Calculated properties

## WNb$_{3}$C$_{2}$ [Cm]
PET-OMat-S (machine-learned potential) results
remark: without LO-TO splitting
ω$_{max}$(Γ): 657 1/cm

## La$_{2}$ScYO$_{6}$ [P$\bar{3}$m1]
PBEsol results
V/N: 15.8 A^3/atom

## PbZrBa$_{2}$O$_{6}$ [Fm$\bar{3}$m]
optB88-vdW results
formation energy per atom: -2.94 eV per atom

## Cd4SSeTe2 [#12]
LDA results
crystallographic density D$_{x}$: 7.255 g/cc
mean nearest-neighbor separation: 2.788 Å
a-axis lattice constant: 13.61 Å
unit cell dimension b: 4.009 Å
c: 6.950 Å
β angle of the conventional unit cell: 99.86 °

## B$_{3}$N$_{2}$As [Cm]
rev-vdW-DF2 results
hole conductivity effective mass (directional harmonic mean): 0.329 m_e
Voigt–Reuss–Hill shear modulus: 83.05 GPa
isotropic Young's modulus in the Voigt–Reuss–Hill (VRH) scheme: 207.7 GPa
Poisson's ratio from the Hill-averaged bulk and shear moduli: 0.251
longitudinal sound speed in the polycrystalline material: 8.383 km s⁻¹

## ordered Na$_{0.5}$Li$_{0.5}$Ge [Imm2]
r2SCAN+D3(BJ) results
calculated E$_{gap}$: 0.00 eV

## GaAlN2 [P3m1]
PET-OMat-S+D3(BJ) (machine-learned potential) results
V/N: 11.0 A^3/atom

## Ni$_{2}$FeTi$_{2}$Zr [P2$_{1}$/m], (001) in-plane biaxial strain of -1%
PBEsol results
V/N: 13.8 A^3/atom

## GaZn$_{3}$Ni$_{3}$As [Amm2]
PBEsol results
density of electronic states g(E) within roughly 0.2 eV on either side of the Fermi level: 0.440 states/eV per atom

## dinickel silicide [P6$_{3}$/mmc], in the Ni$_{2}$Ge lattice
revTPSS results
calculated E$_{gap}$: 0.00 eV
experiment: unstrained Ni2Si (Pnma): band gap = 0 eV (metallic, no gap)

## Al$_{3}$GaIn$_{2}$N$_{6}$ [Cm]
PBEsol results
a-axis lattice constant: 12.03 Å
unit cell dimension b: 3.245 Å
c: 7.714 Å
crystallographic density D$_{x}$: 5.298 g/cc
mean nearest-neighbor separation: 1.944 Å
β angle of the conventional unit cell: 104.8 °

## In$_{2}$CuGeO$_{6}$ [P$\bar{6}$m2]
MACE-MPA-0 (machine-learned potential) results
elastic stiffness coefficient c$_{44}$: 71.17 GPa
Poisson's ratio from the Hill-averaged bulk and shear moduli: 0.385
longitudinal sound speed in the polycrystalline material: 5.569 km s⁻¹
transverse wave speed c$_{T}$ in a polycrystalline solid: 2.406 km s⁻¹
θ$_{D}$ from the mean sound velocity: 352.3 K

## NbScN$_{2}$O [Cmmm], ε_[010] = +1%, uniaxial
GLLB-SC results
calculated E$_{gap}$: 2.64 eV

## cubic germanium(II) sulfide [Fm$\bar{3}$m]
PET-OMat-S (machine-learned potential) results
V/N: 20.1 A^3/atom
experiment: GeS (Pnma): volume = 20.48 Å³/atom (diffraction)

## rhombohedral BaTiO3 [R3m]
PBE results
V/N: 13.5 A^3/atom
experiment: volume = 12.83 Å³/atom (diffraction)

## AlCuNiRu [P4mm], ε_[001] = +1%, uniaxial
PBEsol results
remark: doubtful
uniaxial stress (tension positive): 1.255 GPa